Calculated properties

Task: estimate the DFT (PBEsol) result for Co3Ge2 (P4/mmm, tetragonal).
Answer: average DOS within approximately ±0.2 eV of the Fermi level 1.033 states/eV per atom, spin polarization near the Fermi level -56.32 % and maximum local spin moment 1.656 μ_B

Task: estimate the BEEF-vdW result for D1a WNi4.
Answer: average DOS within approximately ±0.2 eV of the Fermi level 0.912 states/eV per atom

Task: estimate the r2SCAN meta-GGA result for YSn2 (P6/mmm).
Answer: average DOS within approximately ±0.2 eV of the Fermi level 0.696 states/eV per atom and mean Fermi speed 6.225 10⁵ m/s

Task: estimate the DFT (PBEsol) result for Nb6ZnBi2 (P-62m, hexagonal).
Answer: average DOS within approximately ±0.2 eV of the Fermi level 0.700 states/eV per atom, G_VRH 48.40 GPa, Young's modulus E in the Hill approximation 130.5 GPa, c11 210.6 GPa, c12 129.2 GPa and c13 102.8 GPa

Q: What does HSE06 hybrid DFT give for VC (P-6m2)?
A: The average DOS within approximately ±0.2 eV of the Fermi level is 0.197 states/eV per atom, the spin polarization near the Fermi level is 13.67 %, the G_VRH is 181.7 GPa, the Young's modulus E in the Hill approximation is 454.8 GPa, the c11 is 538.4 GPa and the c12 is 157.9 GPa.
In the lab, VC (Fm-3m) shows a shear modulus of 159 GPa and a Young's modulus of 430 GPa (polycrystal, ultrasonic).

Task: estimate the SCAN result for Mg4Pt2Ag (R-3m, rhombohedral) (-2.4% biaxial strain in the (0001) plane, other dimensions held).
Answer: average DOS within approximately ±0.2 eV of the Fermi level 0.341 states/eV per atom

Task: estimate the BLYP result for V4W (R-3m, rhombohedral).
Answer: average DOS within approximately ±0.2 eV of the Fermi level 1.450 states/eV per atom

Task: estimate the LAK result for Pd2Si (P-62m, hexagonal) (+1.5% uniaxial strain along [11-20]).
Answer: average DOS within approximately ±0.2 eV of the Fermi level 0.199 states/eV per atom

Task: estimate the optB88-vdW result for Nb3W2 (C2/m, monoclinic) (on the lattice of V3W2).
Answer: average DOS within approximately ±0.2 eV of the Fermi level 0.488 states/eV per atom

Task: estimate the r2SCAN meta-GGA result for FePt2Mn (Pmmm, orthorhombic) (remark: not the ground state).
Answer: average DOS within approximately ±0.2 eV of the Fermi level 0.482 states/eV per atom, mean Fermi speed 5.382 10⁵ m/s, spin polarization near the Fermi level -51.32 %, G_VRH 84.58 GPa, Young's modulus E in the Hill approximation 221.8 GPa and maximum local spin moment 4.091 μ_B

Q: What does r2SCAN meta-GGA give for ScCr4C4 (I4/m, tetragonal) (at 4 GPa)?
A: The average DOS within approximately ±0.2 eV of the Fermi level is 0.736 states/eV per atom.

Q: What does r2SCAN meta-GGA give for NbAl3CN3 (P3m1, trigonal)?
A: The average DOS within approximately ±0.2 eV of the Fermi level is 0.243 states/eV per atom.

Task: estimate the PBEsol+SOC result for Cs2NbBr4I2 (I4/mmm, tetragonal) (remark: doubtful: a missing or small moment may come from starting with too little spin, or none).
Answer: average DOS within approximately ±0.2 eV of the Fermi level 1.088 states/eV per atom

Task: estimate the PBEsol+SOC result for CeSi (Pnma, orthorhombic).
Answer: average DOS within approximately ±0.2 eV of the Fermi level 3.399 states/eV per atom, maximum local spin moment 0.381 μ_B and maximum absolute m_orb over all atomic sites 0.304 μ_B

Q: What does DFT (PBEsol) give for Ni7Si (Fm-3m, cubic)?
A: The average DOS within approximately ±0.2 eV of the Fermi level is 1.286 states/eV per atom, the spin polarization near the Fermi level is -61.21 % and the maximum local spin moment is 0.563 μ_B.

Task: estimate the r²SCAN+rVV10 result for GeSc2HfO6 (P-6m2, hexagonal).
Answer: average DOS within approximately ±0.2 eV of the Fermi level 0.174 states/eV per atom

Q: What does r2SCAN meta-GGA give for Cd4PbTe5 (R-3m, rhombohedral) (at 1.5 GPa) (remark: doubtful)?
A: The average DOS within approximately ±0.2 eV of the Fermi level is 0.220 states/eV per atom.

Task: estimate the DFT (PBEsol) result for ScLuZr6 (P-6m2, hexagonal).
Answer: average DOS within approximately ±0.2 eV of the Fermi level 0.811 states/eV per atom

Task: estimate the DFT (PBEsol) result for TaNb3AsP3 (Cm) (-4.5% biaxial strain in the (001) plane).
Answer: average DOS within approximately ±0.2 eV of the Fermi level 0.135 states/eV per atom, E(ε) − E(0) 68.97 meV atom⁻¹ and avg. in-plane stress (+ = tension) -15.83 GPa

Task: estimate the DFT (PBEsol) result for Mg3Pt3Zn2 (Immm, orthorhombic).
Answer: average DOS within approximately ±0.2 eV of the Fermi level 0.255 states/eV per atom

Task: estimate the DFT (PBEsol) result for FeCo5Li2 (I4/mmm, tetragonal).
Answer: average DOS within approximately ±0.2 eV of the Fermi level 0.939 states/eV per atom, spin polarization near the Fermi level -61.90 %, maximum local spin moment 2.471 μ_B, magnetocrystalline anisotropy energy (positive for an easy axis) -0.009 meV atom⁻¹, MAE density (easy axis if positive) -0.137 MJ/m³ and μ_orb of the most magnetic element 0.047 μ_B

Task: estimate the DFT (PBEsol) result for Y5CoHg4 (P4/mmm).
Answer: average DOS within approximately ±0.2 eV of the Fermi level 0.886 states/eV per atom, spin polarization near the Fermi level -4.67 % and maximum local spin moment 0.951 μ_B

Task: estimate the DFT (PBEsol) result for TaGaO2 (R-3m, rhombohedral).
Answer: average DOS within approximately ±0.2 eV of the Fermi level 0.323 states/eV per atom and mean Fermi speed 6.853 10⁵ m/s

Task: estimate the r²SCAN+rVV10 result for UCoGa5 (P4/mmm, tetragonal).
Answer: average DOS within approximately ±0.2 eV of the Fermi level 0.455 states/eV per atom

Q: What does DFT (PBEsol) give for Pd2Pt6Si (Immm, orthorhombic) (-0.5% uniaxial strain along [010])?
A: The average DOS within approximately ±0.2 eV of the Fermi level is 1.015 states/eV per atom, the E(ε) − E(0) is 0.238 meV atom⁻¹ and the uniaxial tensile stress (negative in compression) is -1.249 GPa.

Task: estimate the DFT (PBEsol) result for TaTiMo5Pd (Immm, orthorhombic).
Answer: average DOS within approximately ±0.2 eV of the Fermi level 0.962 states/eV per atom

Task: estimate the HSE06 hybrid DFT result for Cr2PdTe6 (P-31m) (at 8 GPa).
Answer: average DOS within approximately ±0.2 eV of the Fermi level 0.262 states/eV per atom, spin polarization near the Fermi level 16.75 % and maximum local spin moment 3.003 μ_B

Task: estimate the DFT (PBEsol) result for Mg4Pd3In (P4/mmm, tetragonal) (-1.2% uniaxial strain along [001]).
Answer: average DOS within approximately ±0.2 eV of the Fermi level 0.336 states/eV per atom, E(ε) − E(0) 0.020 meV atom⁻¹ and uniaxial tensile stress (negative in compression) -0.350 GPa

Q: What does TPSS give for MoRh2Pt (Pmm2) (+0.75% uniaxial strain along [010])?
A: The average DOS within approximately ±0.2 eV of the Fermi level is 1.072 states/eV per atom and the mean Fermi speed is 3.505 10⁵ m/s.

Q: What does DFT-LDA give for Ba2WTiO6 (Fm-3m) (on the lattice of Sr2WTiO6)?
A: The average DOS within approximately ±0.2 eV of the Fermi level is 0.260 states/eV per atom.

Task: estimate the DFT (PBEsol) result for PtAu2Fe4 (Cmmm, orthorhombic).
Answer: average DOS within approximately ±0.2 eV of the Fermi level 0.844 states/eV per atom, spin polarization near the Fermi level -58.87 % and maximum local spin moment 2.647 μ_B

Task: estimate the LDA (VWN) result for V8Cr (I4/mmm, tetragonal).
Answer: average DOS within approximately ±0.2 eV of the Fermi level 1.587 states/eV per atom